DFT results

Compound & Symmetry & Case & Theory & Remark & Result & measured \\
\hline
ZnCdTeSe & Pmm2 & - & DFT (PBEsol) & - & volume 28.5 A^3/atom & - \\
NbAsP & C2/m & - & PW91 & doubtful: it includes the strain energy of another functional's geometry & formation energy from the elements -0.61 eV/atom & - \\
TiCu & P4/nmm & neutral Cu vacancy, under -1.5% of biaxial strain in the (001) plane, 32-atom cell & DFT-LDA & - & electronic DOS in a window of about ±0.4 eV centered on the Fermi energy 0.599 states/eV per atom & - \\
W$_{3}$MoGeSi$_{7}$ & I4mm & neutral antisite Ge on the W sublattice (next to 2 Ge and 8 Si), 24-atom supercell & DFT (PBEsol) & - & electronic DOS in a window of about ±0.4 eV centered on the Fermi energy 0.298 states/eV per atom & - \\
Sc2Al3InN6 & C2/m & - & DFT (PBEsol) & doubtful & m$_{h}$* (harmonic average over directions) 0.607 m_0 & - \\
calcite-type FeBO3 & R-3c & - & r2SCAN meta-GGA & - & largest atomic spin magnetic moment 3.940 μ_B & ordered moment 4.7 μB (for Fe, at 77 K) \\
Hf$_{2}$S$_{2}$SeTe & Pm & - & DFT-LDA & doubtful: it includes the strain energy of another functional's geometry & formation energy from the elements -1.37 eV/atom & - \\
Ti$_{3}$AlN$_{4}$ & P3m1 & - & PET-OMAD-S (machine-learned potential) & - & formation energy from the elements -1.48 eV/atom & - \\
GaAlAs$_{2}$(010) surface & Cm & t$_{film}$ = 6.0 Å & HSE06@PBE & - & calculated band gap 0.82 eV & - \\
cuprous iodide (CuI) & P3m1 & two-dimensional (2D) nanosheet, 3-layer & PBE+D3(BJ) & - & E$_{vac}$ − E$_{CBM}$ 3.00 eV & CuI (F-43m): electron affinity 2.1 eV \\
elemental ruthenium (Ru) & - & (10-10) surface slab, ~9 Å thick, outermost Ru replaced by Co & DFT (PBE) & - & magnetization M 0.38 μ_B/atom & - \\
Nb2W3 & I4/mmm & - & r2SCAN meta-GGA & - & electronic DOS in a window of about ±0.4 eV centered on the Fermi energy 0.533 states/eV per atom & - \\
Mg2ZnO3 & C2/m & (001) surface, 17.0 Å film & vdW-DF-C09 & - & E$_{vac}$ − E$_{CBM}$ 3.33 eV & - \\
AlGa$_{2}$BN$_{4}$ & Amm2 & - & DFT (PBE) & - & m$_{h}$* (harmonic average over directions) 0.427 m_0 & - \\
Bi$_{4}$Sb$_{2}$Te$_{5}$Se & P3m1 & neutral antisite Te on the Bi sublattice (site 3 of 4), 36-atom supercell & PBE+D3(BJ) & doubtful & total spin magnetic moment of the cell 0.287 μ_B; largest atomic spin magnetic moment 0.033 μ_B & - \\
C15 HfV$_{2}$ & Fd-3m & - & r2SCAN meta-GGA & - & a-axis lattice constant 7.292 angstrom & a = 7.388 Å (polycrystal, powder X-ray diffraction) \\